chalcopyrite-type AgFeS2: theory against experiment

Lattice constant a. Measurements give 5.66 Å (chalcopyrite, 298 K), 5.64 Å (lenaite, tetragonal), 5.437 Å (diffraction) and 5.67 Å (E1_1 type). Calculations give 5.654 Å with DFT (r2SCAN).

Lattice constant c. In the lab it is 10.3 Å (chalcopyrite, 298 K) and 10.848 Å (diffraction). Calculations give 10.39 Å with DFT (r2SCAN).

Density. In the lab it is 4.53 g/cm³ (chalcopyrite). Calculations give 4.58 g/cm³ with DFT-PBE, 4.63 g/cm³ with r2SCAN+rVV10 and 4.55 g/cm³ with DFT (r2SCAN).

Volume. Experiment gives 20.62 Å³/atom (diffraction) and 20.04 Å³/atom (diffraction). Calculations give 20.66 Å³/atom with DFT-PBE, 20.77 Å³/atom with DFT (r2SCAN) and 20.44 Å³/atom with r2SCAN+rVV10.